Q: What does PBEsol give for the HfRu2Si2 (100) surface (I4/mmm) (8.1 Å thick film)?
A: The work function Φ is 4.82 eV.

Task: estimate the r2SCAN+D3(BJ)-ATM result for a neutral Rh vacancy defect (Vac_Rh) (5-fold site) in BaRh6Ge4 (P-6m2) (33-atom host supercell).
Answer: DOS within ~0.4 eV of E_F 0.383 states/eV per atom

Q: What does PBEsol give for a slab cut parallel to the (100) plane of Ru2Co3 (approximately 11 Å thick, {211} in cubic notation, with silver replacing the outermost ruthenium) (remark: doubtful)?
A: The work function Φ is 4.63 eV.

Task: estimate the LDA result for the Zn6S5Se (100) surface (C2) (5.7 Å thick film).
Answer: theoretical E_g 2.14 eV

Q: What does r2SCAN give for the Ba2ZnIn (110) surface (Fm-3m) (11.6 Å thick film)?
A: The work function Φ is 2.57 eV.

Q: What does LDA give for CuFeSb (R3m)?
A: The DOS within ~0.4 eV of E_F is 0.685 states/eV per atom, the DOS spin polarization near E_F is -14.19 % and the maximum local spin moment is 2.384 μ_B.
Experiment gives CuFeSb (P4/nmm) an ordered moment of 1.5 μB (for Fe, neutron powder diffraction).

Task: estimate the PBEsol result for BaMgAu (P4/nmm).
Answer: volume 28.8 Å³/atom

Task: estimate the PBEsol result for W substituting for Mo in TaNbMo2 (P4/mmm) (12.5% W).
Answer: DOS within ~0.4 eV of E_F 0.718 states/eV per atom

Task: estimate the PBEsol result for a neutral W-on-Mo antisite (next to 8 W) in Nb2W4Mo3 (P-3m1) (36-atom cell, from the pure elements).
Answer: E_form -0.06 eV

Q: What does PBEsol give for neutral Pd on the Te site (Pd_Te) (site 2 of 8) in HfPtPd2Te8 (P3m1) (36-atom host supercell)?
A: The DOS within ~0.4 eV of E_F is 0.402 states/eV per atom.

Q: What does r2SCAN give for the SrY2Te4 (110) surface (Cmcm) (8.3 Å thick film)?
A: The theoretical E_g is 2.01 eV.

Task: estimate the PET-OMat-S (machine-learned potential) result for Sr3Al2As4 (C2/m).
Answer: bulk modulus 36 GPa

Q: What does rVV10 give for Ti2NbMn3 (P4/mmm)?
A: The DOS within ~0.4 eV of E_F is 1.017 states/eV per atom.

Q: What does HSE06 give for a neutral Se interstitial in Y8As3Te4Se (R-3m) (32-atom cell)?
A: The DOS within ~0.4 eV of E_F is 0.304 states/eV per atom.

Task: estimate the B3LYP result for a substitutional vanadium impurity at the Sn site (next to 4 S and 2 Se) in Nb2Sn3S6Se4 (P1) (1 of 6 replaced) (remark: doubtful: the moment doesn't fit the electron count, so bands are partly filled on this k-mesh).
Answer: theoretical E_gap (HOMO-LUMO) 0.000 eV, net magnetic moment of the simulation cell (spin only) 2 μ_B and maximum local spin moment 1.776 μ_B

Task: estimate the PET-MAD-S 1.6+D3(BJ) (machine-learned potential) result for the chalcopyrite In0.5Ga0.5Sb (110) surface (8.9 Å thick film).
Answer: E_surf 0.62 J m-2

Task: estimate the LDA result for the MgYAu2Zn2 (11-20) surface (P-3m1) (8.9 Å thick film).
Answer: work function Φ 3.79 eV

Task: estimate the vdW-DF result for a substitutional La impurity at the Ba site (La_Ba) in Rb2BaO2 (C2/m) (1 of 7 replaced) (remark: doubtful).
Answer: net magnetic moment of the simulation cell (spin only) 0.000 μ_B and maximum local spin moment 0.000 μ_B

Task: estimate the PBEsol result for a neutral Co vacancy defect (Vac_Co) (site 2 of 3) in Co5PtAl6 (Cmmm) (36-atom host supercell).
Answer: DOS within ~0.4 eV of E_F 0.510 states/eV per atom, DOS spin polarization near E_F 2.53 %, net magnetic moment of the simulation cell (spin only) 0.438 μ_B and maximum local spin moment 0.204 μ_B

Task: estimate the r2SCAN+D3(BJ) result for a substitutional Sc impurity at the Nb site (Sc_Nb) (site 2 of 2) in NbSe2 (P63/mmc) (1 of 12 replaced).
Answer: lattice parameter a 3.498 angstrom, c lattice constant 24.93 angstrom, mean dopant–neighbour distance over the 6 closest atoms 2.682 angstrom and lattice volume change on a per-atom basis 1.351 %

Q: What does GAM give for neutral interstitial Se (Se_i) in Ca2Al2Se5 (P-3m1) (36-atom simulation cell, with respect to the elemental phases) (remark: doubtful: it includes the strain energy of another functional's geometry)?
A: The E_form is 1.91 eV.

Q: What does MACE-MPA-0 (machine-learned potential) give for Co3Pt5 (P4/mmm)?
A: The volume is 14.1 Å³/atom.

Task: estimate the PBEsol+DMFT result for a 2D sheet of HfVS2Se2 (C2/m) (2L).
Answer: largest persistent d-electron local moment in the paramagnet 1.035 μ_B, largest instantaneous d-shell moment m_inst 1.982 μ_B and effective mass enhancement 1.947

Task: estimate the MS-B86bl result for a slab cut parallel to the (110) plane of MgY2Ag (≈10 Å thick, Ag → Au substitution at the outermost Ag sites).
Answer: work function Φ 3.52 eV

Task: estimate the sX-LDA result for ordered Na0.75Li0.25CaTlSn (P-43m) (remark: doubtful: it includes the strain energy of another functional's geometry).
Answer: E_mix (ref. NaCaTlSn and LiCaTlSn, both F-43m) -16.67 meV atom⁻¹

Task: estimate the r2SCAN result for ordered Ta0.5Nb1.5TiPt (C2).
Answer: average distance between Ta and its 14 nearest neighbours 2.972 angstrom and average distance between Ti and its 14 nearest neighbours 2.972 angstrom

Q: What does r2SCAN give for the (0001) surface of TaRh3 (P63/mmc) (19.9 Å film)?
A: The work function Φ is 4.95 eV.

Task: estimate the PBEsol result for ordered NbAs0.5P0.5 (Pc).
Answer: lattice parameter a 4.782 angstrom, unit cell dimension b 9.553 angstrom and c lattice constant 6.207 angstrom

Q: What does r2SCAN give for Ag2In2Te3S (C2)?
A: The volume is 31.4 Å³/atom.

Task: estimate the LDA result for Te substituting for S (next to 2 Ag and 2 As) in Ag2AsS3 (Cm) (1 in 15).
Answer: DOS within ~0.4 eV of E_F 0.288 states/eV per atom

Q: What does PET-OMat-S (machine-learned potential) give for LaCu3 (P63/mmc)?
A: The volume is 18.9 Å³/atom.

Task: estimate the LDA result for FeSeF (P3m1).
Answer: DOS within ~0.4 eV of E_F 1.003 states/eV per atom, DOS spin polarization near E_F -38.04 % and maximum local spin moment 2.885 μ_B